Simulation summary

formula & space group & system & measured & functional & remark & result \\
\hline
cubic ZnPo (zinc polonide) & F$\bar{4}$3m & - & volume = 31.39 Å³/atom (diffraction) & PBEsol & - & volume per atom 31.0 A^3/atom \\
dolomite-type MgCdC2O6 & R-3 & - & - & HSE06 & - & calculated E$_{gap}$ 5.68 eV \\
orthorhombic CrCu$_5$ & Cmmm & - & - & PBEsol & - & near-Fermi-level density of states (DOS, window half-width ≈ 0.2 eV) 0.492 states/eV per atom; spin polarization P close to the Fermi level 3.54 %; maximum local spin moment 3.126 μB \\
orthorhombic Nb$_3$V & Cmcm & under uniaxial strain of -3% in the [001] direction, other dimensions fixed & - & BEEF-vdW & - & near-Fermi-level density of states (DOS, window half-width ≈ 0.2 eV) 1.541 states/eV per atom; E(ε) − E(0) 13.20 meV atom⁻¹; uniaxial stress (tension positive) -7.911 GPa \\
rhombohedral Y$_3$AlTe$_6$ & R$\bar{3}$ & under an applied pressure of 4 GPa & - & HSE06 & - & calculated minimum direct band gap 1.596 eV \\
monoclinic Si$_2$CGe & C2/m & - & - & LAK & - & mean Fermi speed 7.698 10⁵ m/s \\
tetragonal Ba$_3$SrMg$_4$ & P4/mmm & - & - & HSE06 & doubtful: it includes the strain energy of another functional's geometry & formation energy -0.07 eV/atom \\
ZnHfO3 & R-3 & at 6 GPa & - & PET-OMat-S (machine-learned potential) & - & volume per atom 11.4 A^3/atom \\
rhombohedral Mg$_2$ScSbO$_6$ & R3 & - & - & PBEsol & - & volume per atom 11.0 A^3/atom \\
Nb3Ru5Ni4 & Pmmm & - & - & r²SCAN & - & formation energy -0.23 eV/atom \\
Rh2O3(II)-type iron sesquioxide & Pbcn & biaxially strained by -1.5% in the (100) plane & unstrained Fe2O3 (α, R-3c): ordered moment = 4.9 μB (for Fe, 4.2 K) & PBEsol & - & near-Fermi-level density of states (DOS, window half-width ≈ 0.4 eV) 0.773 states/eV per atom; spin polarization P close to the Fermi level -79.60 %; maximum local spin moment 0.939 μB \\
Ba4NiAgO8 & Cmmm & - & - & SevenNet-0 (machine-learned potential) & - & bulk modulus K 69 GPa \\